First-principles data

| formula | symmetry | system | functional | result | lab value |
|---|---|---|---|---|---|
| Zr4AsC2S | P-6m2 | on the lattice of Zr4AsN2S | HSEsol | density of states within about 0.2 eV of the Fermi energy 0.327 states/eV per atom | - |
| AlPt3 | Pm-3m, #221 | -3.6% equibiaxial strain in (001), other strain components zero | WC | density of states within about 0.2 eV of the Fermi energy 0.593 states/eV per atom; ⟨vF⟩ 4.094 10⁵ m/s | - |
| Rh4TiCd3 | P4/mmm, #123 | - | AM05 | density of states within about 0.2 eV of the Fermi energy 0.457 states/eV per atom | - |
| Pt3Nb2 | I4/mmm, #139 | - | SCAN+rVV10 | density of states within about 0.2 eV of the Fermi energy 0.809 states/eV per atom | - |
| AuAsTe4 | C2/m, #12 | uniaxially strained by +0.75% along [100] | optB86b-vdW | density of states within about 0.2 eV of the Fermi energy 0.494 states/eV per atom | - |
| GaLa2Si2 | Immm, #71 | - | HSE03+SOC | density of states within about 0.2 eV of the Fermi energy 0.550 states/eV per atom | - |
| PdAu2Zn2 | R-3m | at 3 GPa | LAK | density of states within about 0.2 eV of the Fermi energy 0.209 states/eV per atom | - |
| alpha-aluminium | - | uniaxially strained by -1.2% along [111] | PBEsol | density of states within about 0.2 eV of the Fermi energy 0.381 states/eV per atom; ⟨vF⟩ 14.94 10⁵ m/s; ħω_p (directional average) 12.45 eV; intraband plasma frequency ωp (E ∥ ab) 12.56 eV; ωp ∥ c 12.24 eV; directionally averaged resistivity–mean free path product 4.961 10⁻¹⁶ Ω m² | unstrained Al (Fm-3m): plasma energy = 14.76 eV (Drude fit to measurements, epsilon infinity taken as 1), plasma energy = 14.8 eV, plasma energy = 15.3 eV (Drude fit to optical data), product of resistivity and mean free path = 7.6 10⁻¹⁶ Ω m² (single crystal, by Fuchs' model, residual resistivity against thickness) |